{"compound": "AgNCO", "space_group": "Cmcm", "system": "-2% biaxial strain in the (100) plane", "method": "MACE-MPA-0+D3(BJ) (machine-learned potential)", "volume [Å³/atom]": 15.4}
{"compound": "In1 Ir2 Y2", "space_group": "Immm, orthorhombic", "method": "HSE06", "volume [Å³/atom]": 21.3}
{"compound": "Fr2MgZnI6", "space_group": "P-3m1", "method": "r2SCAN", "volume [Å³/atom]": 42.0}
{"compound": "Be1 Hg1 S3 Zn1", "space_group": "Imm2, orthorhombic", "method": "LDA", "volume [Å³/atom]": 18.7}
{"compound": "In4GaP2Sb3", "space_group": "R3m", "method": "LDA", "volume [Å³/atom]": 28.9}
{"compound": "B2 RhAl", "space_group": "Pm-3m, cubic", "system": "ε_biax = +2% in the (111) plane", "method": "LDA", "volume [Å³/atom]": 13.2}
{"compound": "In2Se", "space_group": "P-3m1", "method": "HSE03", "volume [Å³/atom]": 28.2}
{"compound": "AlN", "space_group": "F-43m", "system": "-3% uniaxial strain along [110]", "method": "optB88-vdW", "volume [Å³/atom]": 10.4, "experimental value": "unstrained AlN (P63mc): volume 10.43 Å³/atom (diffraction)"}
{"compound": "SbInSe3", "space_group": "P21/m", "method": "LDA", "volume [Å³/atom]": 26.0}
{"compound": "B4 Y1 Zr1", "space_group": "P6/mmm, hexagonal", "system": "superlattice with 1/1 periodicity", "method": "MACE-MPA-0 (machine-learned potential)", "volume [Å³/atom]": 11.1}
{"compound": "AlGa2PBi2", "space_group": "I-4m2", "method": "r2SCAN", "volume [Å³/atom]": 27.7}
{"compound": "As1 Cu1 F1 Sr1", "space_group": "P4/nmm, tetragonal", "method": "r2SCAN+rVV10", "volume [Å³/atom]": 17.8}
{"compound": "ordered Cd0.25Zn0.75Se0.75Te0.25", "space_group": "R3m, rhombohedral", "method": "PET-MAD-S 1.6 (machine-learned potential)", "volume [Å³/atom]": 25.6}
{"compound": "Mo1 Ni1", "space_group": "Pmma, orthorhombic", "method": "PBEsol", "volume [Å³/atom]": 12.7}
{"compound": "ordered Sn0.5Ge0.2Si0.3", "space_group": "R3m, rhombohedral", "method": "GFN1-xTB (tight binding)", "volume [Å³/atom]": 27.6}
{"compound": "As1 B2 Sb1", "space_group": "P-4m2, tetragonal", "system": "ε_[001] = -0.75%, uniaxial", "method": "PET-OMat-S (machine-learned potential)", "volume [Å³/atom]": 16.1}
{"compound": "Al1 Ni4 Sc1", "space_group": "Cmmm, orthorhombic", "method": "MACE-MPA-0 (machine-learned potential)", "volume [Å³/atom]": 13.3}
{"compound": "Ge4S7O", "space_group": "P1", "method": "SevenNet-0 (machine-learned potential)", "volume [Å³/atom]": 24.0}
{"compound": "In1 S2 Sc1", "space_group": "P6_3/mmc, hexagonal", "system": "ε_biax = -4.5% in the (0001) plane", "method": "HSE06", "volume [Å³/atom]": 21.0}
{"compound": "Al1 In1 S4 Zn1", "space_group": "I-4, tetragonal", "method": "r2SCAN+rVV10", "volume [Å³/atom]": 22.3}
{"compound": "In1 Mg5", "space_group": "R32, rhombohedral", "method": "LAK", "volume [Å³/atom]": 22.6}
{"compound": "Cr1 Ni5", "space_group": "Cmmm, orthorhombic", "method": "SOGGA", "volume [Å³/atom]": 10.4}
{"compound": "Ge1 Hg3 S4", "space_group": "P1, triclinic", "method": "LDA", "volume [Å³/atom]": 21.1}
{"compound": "Al1 Mo2 Ru3", "space_group": "P4/mmm, tetragonal", "method": "PBEsol", "volume [Å³/atom]": 14.0}
{"compound": "Li2 Pd1 Sb1", "space_group": "F-43m, cubic", "method": "PBEsol", "volume [Å³/atom]": 15.6}
{"compound": "gamma''-NbNi3", "space_group": "I4/mmm", "method": "r2SCAN", "volume [Å³/atom]": 12.1, "experimental value": "volume 12.14 Å³/atom (diffraction)"}
{"compound": "Ag1 Al2 As1 Se2", "space_group": "I-4m2, tetragonal", "method": "MS0", "volume [Å³/atom]": 24.1}
{"compound": "ordered PbMgS1.5Se0.5", "space_group": "R-3m, rhombohedral", "method": "PBEsol", "volume [Å³/atom]": 22.1}
{"compound": "ordered Zn0.5Hg0.5Se", "space_group": "Cm, monoclinic", "method": "HSE06", "volume [Å³/atom]": 26.1}
{"compound": "As1 B1 Si2", "space_group": "I-42d, tetragonal", "system": "ε_biax = -0.75% in the (001) plane", "method": "HSE06", "volume [Å³/atom]": 15.9}
{"compound": "As2 Ba1 Mn1 O1 Ti1", "space_group": "Pmmm, orthorhombic", "method": "r2SCAN", "volume [Å³/atom]": 19.8}
{"compound": "Cu6 In1 Rh3 Sn2", "space_group": "C2/m, monoclinic", "method": "HSE06", "volume [Å³/atom]": 14.4}